Crystal  Symmetry  Case  Theory  Remark  Volume [Å³/atom]  experiment
Pt3Ir2Co5  P3m1  -  PBEsol  -  12.9  -
CuScF4  P-43m, No. 215  at p = 4 GPa  r2SCAN  doubtful  14.9  -
LiAuSe  Cmcm, No. 63  -  PBEsol  -  24.1  -
NiCo6Ag  P4/mmm, No. 123  at p = 3 GPa  r2SCAN  -  11.5  -
RbCsSc2S4  P-6m2, No. 187  -  PET-MAD-S 1.6+D3(BJ) (machine-learned potential)  -  24.7  -
LuWO4  Cmmm  -  PET-OMAD-S (machine-learned potential)  doubtful: it relaxed to a cell whose proportions differ from the given one's by over 8%  12.6  -
Hf4Mn2Fe3Co3  P-1  -  MACE-MPA-0 (machine-learned potential)  -  14.0  -
C9H5N  P-1, No. 2  at p = 1 GPa  r²SCAN+D3(BJ)  -  10.0  C9H5N (P-1) at ambient pressure: volume 11.28 Å³/atom (120 K, diffraction)
Ta2Ni5Pd5  Pmmm, No. 47  uniaxial [010] strain of -3%  r2SCAN  -  13.4  -
GeSi5  P3m1, No. 156  uniaxial [11-20] strain of -1.2%  LDA  -  20.0  -
Ti2Pt2InSb  I-42d, No. 122  (001) in-plane biaxial strain of +1.2%  HSE06  -  19.8  -
Ta2OsIr2NiZn2  C222, No. 21  at p = 10 GPa  MACE-MPA-0 (machine-learned potential)  -  14.2  -
GaAl4P2As3  R3m, No. 160  -  SevenNet-l3i5 (machine-learned potential)  -  22.4  -
monoclinic NiCo2Se4  C2/m, No. 12  -  BEEF-vdW  -  16.9  -
Ca2Li5Al2  P4/mmm  -  LDA  -  21.3  -
In2Al4P5Sb  P3m1, No. 156  (10-10) in-plane biaxial strain of +0.5%  PET-MAD-S 1.6 (machine-learned potential)  -  23.7  -
Mn3Pt  P63/mmc  -  r2SCAN  -  11.7  Mn3Pt (Pm-3m): volume 14.08 Å³/atom (diffraction)
Fe3CoPtNi7  Pmmm, No. 47  -  HSE06  -  11.7  -
NaPbCoH6  F-43m, No. 216  -  MACE-MPA-0 (machine-learned potential)  -  10.6  -
wurtzite ZnTe  P6_3mc, No. 186  uniaxial [11-20] strain of +2%  AM05  -  28.5  unstrained ZnTe (P63mc): volume 27.59 Å³/atom (diffraction)
Hf5Sb4  I4/m  -  PBEsol  -  24.0  -
PbMgSSe  R-3m, No. 166  R3m ordering, 12% unlike pairs  r2SCAN  -  23.4  -
BaTl2O4  Cmcm, No. 63  uniaxial [001] strain of +1%  PBEsol  -  15.6  -
ScIrCoGe  F-43m  at 5 GPa  PBEsol  -  13.6  -